Calculated properties

## cubic perovskite CdTiO₃
PBEsol results
V/N: 11.3 Å³/atom
observed: volume = 10.55 Å³/atom (diffraction)